HSEsol run on Fe-Cu-Sn compound FeCuSn (space group Cmcm, No. 63) finished: calculated VBM–CBM gap = 0.0 eV
HSE06 run on MnPtBi₂O₈ (manganese platinum bismuth oxide) (space group Cmmm, No. 65) finished: calculated VBM–CBM gap = 0.0 eV
HSE06 run on orthorhombic inverse perovskite Sr₃SiO finished: calculated VBM–CBM gap = 0.8 eV [experiment: band gap 0.84 eV (powder, diffuse reflectance)]
r2SCAN run on Y4As3P (space group Pm-3m) finished: calculated VBM–CBM gap = 0.0 eV
vdW-DF-C09 run on La₃AuN₃ (lanthanum gold nitride) (space group P4/mmm, No. 123) finished: calculated VBM–CBM gap = 0.0 eV
HSE06 run on TaRbCs₂S₂Se₂ (space group Ccc2, No. 37) finished: calculated VBM–CBM gap = 3.4 eV
r²SCAN+rVV10 run on NbHfSe₂Te₂ (space group Cm, No. 8) finished: calculated VBM–CBM gap = 0.0 eV
HSE06 run on RbAuF₄ (rubidium tetrafluoroaurate(III)) (space group P4/mmm, No. 123), at p = 10 GPa finished: calculated VBM–CBM gap = 0.0 eV
rMS-RPBEl run on Sn3ZrO (space group Pm-3m) finished: calculated VBM–CBM gap = 0.0 eV
DD-RSH-CAM run on Y₃ScO₆ (yttrium scandium oxide) (space group R3̄, No. 148), at p = 16 GPa finished: calculated VBM–CBM gap = 8.0 eV
r2SCAN run on SiSe₂ (silicon(IV) selenide) (space group P2₁/c, No. 14), uniaxial strain ε = -3% along [010] finished: calculated VBM–CBM gap = 2.5 eV [experiment: unstrained SiSe2 (phase not stated): band gap 2.4 eV]
LDA run on baddeleyite titanium(IV) oxide finished: calculated VBM–CBM gap = 2.2 eV [experiment: TiO2 (anatase, I41/amd): band gap 3.3 eV (approximate value)]
PBEsol run on Ru-Ag compound Ru₈Ag (space group I4/mmm, No. 139) finished: calculated VBM–CBM gap = 0.0 eV
PBEsol+DMFT run on Sc-Ni-Al compound ScNi₂Al₅ (space group Immm, No. 71) finished: calculated VBM–CBM gap = 0.0 eV
r2SCAN run on Na₂WF₆ (sodium tungsten fluoride) (space group Immm, No. 71) finished: calculated VBM–CBM gap = 0.0 eV
HSE06 run on PbCdSn₂Se₄ (lead cadmium tin selenide) (space group Cmme, No. 67) finished: calculated VBM–CBM gap = 0.0 eV
GLLB-SC run on KAlSe₂ (potassium aluminum selenide) (space group I4̄2d, No. 122), at p = 8 GPa finished: calculated VBM–CBM gap = 4.9 eV
OFR2 run on CuGeAsSe (space group R3m, No. 160) finished: calculated VBM–CBM gap = 0.0 eV
LDA (VWN) run on LiZrIrSi (lithium zirconium iridium silicide) (space group F4̄3m, No. 216) finished: calculated VBM–CBM gap = 1.4 eV
HSE06 run on Re₂Ba₆N₆O (space group R3̄, No. 148), (0001) plane strained biaxially by +1.6% finished: calculated VBM–CBM gap = 0.0 eV
B3LYP run on MgAuCl₃ (magnesium gold chloride) (space group R3̄, No. 148) finished: calculated VBM–CBM gap = 4.0 eV
MN12-SX run on Nb₅AlC₂ (niobium aluminum carbide) (space group P6̄m2, No. 187) finished: calculated VBM–CBM gap = 0.0 eV
HSE06 run on CdAu₂GeS₄ (space group Pmn2₁, No. 31) finished: calculated VBM–CBM gap = 2.0 eV
PBEsol run on Ca2RhZnO6 (space group C2/m) finished: calculated VBM–CBM gap = 0.0 eV